First-principles data

Task: estimate the mBJ result for Na2CaSe2 (Ibam).
Answer: average electron effective mass 0.42 m₀

Q: What does WC give for CHgK₄S (R3m) ((0001)-plane biaxial strain: +2%, cell clamped out of plane)?
A: The calculated energy gap is 0.22 eV.

Task: estimate the DFT-PBEsol result for C₂N₂S₂Sr (C2/c) ((001)-plane biaxial strain: -3%, cell clamped out of plane).
Answer: hole effective mass (harmonic mean over directions) 1.629 m₀, total energy per atom referenced to zero strain 8.806 meV atom⁻¹ and mean in-plane stress (negative in compression) -2.586 GPa

Q: What does rev-vdW-DF2 give for Cl₆HfZr (P3̄1m)?
A: The E_f is -1.90 eV atom⁻¹.

Task: estimate the DFT-PBEsol result for MgNa₂O₄Si (C222₁).
Answer: E_f -2.52 eV atom⁻¹

Task: estimate the PET-OMat-S (machine-learned potential) result for GeSe₂Sn (Pm).
Answer: lowest q = 0 optical phonon frequency ν_opt (minus sign if imaginary) 52.84 cm^-1

Q: What does DFT-PBEsol give for CeGa₂ (P6/mmm) (remark: doubtful)?
A: The unit-cell parameter a is 4.221 Å and the c-axis length is 4.113 Å.
When CeGa2 (P6/mmm) is measured, a = 4.312, c = 4.316 Å (AlB2 type (C32)).

Q: What does MACE-MPA-0 (machine-learned potential) give for Ga₇P₈Y (P3m1)?
A: The E_f is -0.47 eV atom⁻¹.

Task: estimate the rev-vdW-DF2 result for Ga₅In₃S₂Se₆ (P3m1) (-1% (0001) biaxial strain).
Answer: hole effective mass (harmonic mean over directions) 0.241 m₀, total energy per atom referenced to zero strain 1.748 meV atom⁻¹ and mean in-plane stress (negative in compression) -1.005 GPa

Q: What does DFT (LDA) give for C₄TaTi₄W₃ (Cm)?
A: The D(E) averaged from about 0.4 eV below to about 0.4 eV above EF is 0.651 states/eV per atom.

Q: What does revTPSS give for beta-Sn (I41/amd)?
A: The volume is 26.6 A^3/atom.
Measurements on Sn (I41/amd) find a volume of 27.05 Å³/atom (diffraction).

Q: What does MACE-MPA-0+D3(BJ) (machine-learned potential) give for BaCaO₁₂Sb₄ (P3̄1m) (+0.8% (0001) biaxial strain)?
A: The total energy per atom referenced to zero strain is 1.686 meV atom⁻¹ and the mean in-plane stress (negative in compression) is 2.276 GPa.